First-principles data

BeNF7 (space group Cmc2_1, #36) / optB86b-vdW / average volume per atom: 12.4 A^3/atom
CN (space group Pnnm) / r²SCAN / average volume per atom: 6.2 A^3/atom
Zr2Si2AsTe (space group P4/nmm, #129) / r2SCAN+rVV10 / average volume per atom: 20.2 A^3/atom
K3WO3(PO4) (space group P3m1) / r²SCAN / average volume per atom: 16.3 A^3/atom
MgThTe3 (space group Cmcm, #63) / r2SCAN+rVV10 / average volume per atom: 30.3 A^3/atom
YHfN2 (space group R-3m, #166) / r²SCAN / average volume per atom: 12.9 A^3/atom
PtCdSn (space group F-43m) / PBE / average volume per atom: 22.4 A^3/atom
Ti4Tc (space group I4/m, #87) / r²SCAN / average volume per atom: 16.3 A^3/atom
CaRe2O8 (space group I-4, #82) / r²SCAN / average volume per atom: 14.8 A^3/atom
Cs2GeCl4 (space group Fmm2, #42) / r2SCAN+rVV10 / average volume per atom: 33.9 A^3/atom
rock salt LuTe (space group Fm-3m, #225) / r2SCAN+rVV10 / average volume per atom: 26.9 A^3/atom [measured: volume 26.48 Å³/atom (diffraction)]
RbI3 (space group Cmcm, #63) / rev-vdW-DF2 / average volume per atom: 46.3 A^3/atom
Rb2InAlF6 (space group P-1, #2) / r2SCAN+rVV10 / average volume per atom: 16.7 A^3/atom
Tl2Ba2O5 (space group Pnma, #62) / r²SCAN / average volume per atom: 18.4 A^3/atom [measured: volume 18.17 Å³/atom (diffraction)]
YSiB (space group I4_1md, #109) / r²SCAN / average volume per atom: 15.0 A^3/atom
PrPd5Zn2 (space group I4/mmm, #139) / PBEsol / average volume per atom: 15.8 A^3/atom
Cr2Ti3CN4 (space group Immm, #71) / r²SCAN / average volume per atom: 9.4 A^3/atom
Ta2Si2C3P2 (space group P-3m1, #164) / r2SCAN+rVV10 / average volume per atom: 12.9 A^3/atom
SrGeB2O6 (space group P1, #1) / r²SCAN / average volume per atom: 10.6 A^3/atom
Mg2SbI (space group R-3m, #166) / r2SCAN+rVV10 / average volume per atom: 29.8 A^3/atom
MgPtGe (space group F-43m, #216) / PBEsol / average volume per atom: 18.3 A^3/atom
K2Ga2As2O7 (space group Imm2, #44) / r2SCAN+rVV10 / average volume per atom: 17.7 A^3/atom
FrLaO2 (space group R-3m) / r²SCAN / average volume per atom: 21.9 A^3/atom
RbLiHfTe3 (space group P21/m) / r²SCAN / average volume per atom: 33.5 A^3/atom